crystal; symmetry; case; measured; method; remark; result
NiC2N2SeS; Cm, monoclinic; spins up-up-down; -; PBEsol+SOC; -; "largest spin moment on one atom 1.202 μB; largest orbital moment on one atom, in size 0.096 μB"
C4H12Br4FeAs; F-43m; -; -; LDA+U; -; largest spin moment on one atom 3.942 μB
MnC2N2S2; C2/m; spins up-up-down; MnC2N2S2 (C2/m): ordered moment = 4.02 μB (for Mn, at 1.5 K, by neutron diffraction, on a powder); LDA; -; "largest spin moment on one atom 4.120 μB; energy relative to the parallel start -89.85 meV per Mn atom"
RbAgRuCl6; P312, trigonal; -; -; HSE06; doubtful: the run may have ended in a false, metastable or unconverged electronic or spin state; largest spin moment on one atom 1.325 μB
MoNi7; Fm-3m, cubic; -; -; PBEsol; doubtful; largest spin moment on one atom 0.560 μB
Ba5Ni2VO10; I4/mmm, tetragonal; -; -; r2SCAN; -; largest spin moment on one atom 1.240 μB
CoGe2F6; P-1; -; -; HSE06; -; largest spin moment on one atom 2.790 μB
Cs4IrS4; C2/m, monoclinic; +1.5% uniaxial strain along [100]; -; r2SCAN+D3(BJ); not the ground state; "largest spin moment on one atom 1.370 μB; energy relative to the unstrained cell 0.344 meV/atom; uniaxial stress, positive in tension 0.216 GPa"
MnNiTe; R3m, rhombohedral; on the lattice of MnPdTe; -; HSE06; -; largest spin moment on one atom 4.410 μB
TaCoGe; Pnma, orthorhombic; -; -; PBE; -; largest spin moment on one atom 0.000 μB
MnNF; Pmn2_1, orthorhombic; at 4 GPa; -; PBEsol+U; -; largest spin moment on one atom 2.821 μB
Ag2FeCuBi2O8; P-4, tetragonal; -; -; PBEsol; -; largest spin moment on one atom 2.475 μB
Gd2HfN2S2; I4/mmm, tetragonal; -; -; PBEsol; -; largest spin moment on one atom 6.761 μB
Ce2Li2O2TeS; Imma, orthorhombic; -; -; PBEsol; -; largest spin moment on one atom 0.918 μB
HfZrMoTiO8; P222; -; -; LDA; -; largest spin moment on one atom 0.922 μB
YCoF5; C2/c; -; -; r2SCAN; -; largest spin moment on one atom 2.772 μB
brucite-type H2FeO2; -; -; ordered moment = 3.5 μB (for Fe, 10 K, neutron powder diffraction); HSE06; -; largest spin moment on one atom 3.695 μB
MgNiO2; Pmmm; -; -; HSE06; -; largest spin moment on one atom 1.637 μB
rhombohedral BiFeO3; R3c, rhombohedral; +5.4% shear strain between [0001] and [11-20]; unstrained BiFeO3 (perovskite, R3c): ordered moment = 3.7 μB (for Fe, neutron diffraction); TM; -; largest spin moment on one atom 3.772 μB
Rb2VBr5; I4mm, tetragonal; -2.4% uniaxial strain along [001]; -; HSE06; -; largest spin moment on one atom 1.997 μB
InFeGaF6; C2, monoclinic; spins parallel; -; PBEsol; -; largest spin moment on one atom 3.385 μB
NaHoO2; R-3m, rhombohedral; -; -; HSE06; -; largest spin moment on one atom 3.946 μB
VS3; P-1, triclinic; +4.5% shear strain between [100] and [010]; -; BEEF-vdW; -; largest spin moment on one atom 1.021 μB
ErAsO4; I41/a; -; -; r2SCANh; -; largest spin moment on one atom 2.978 μB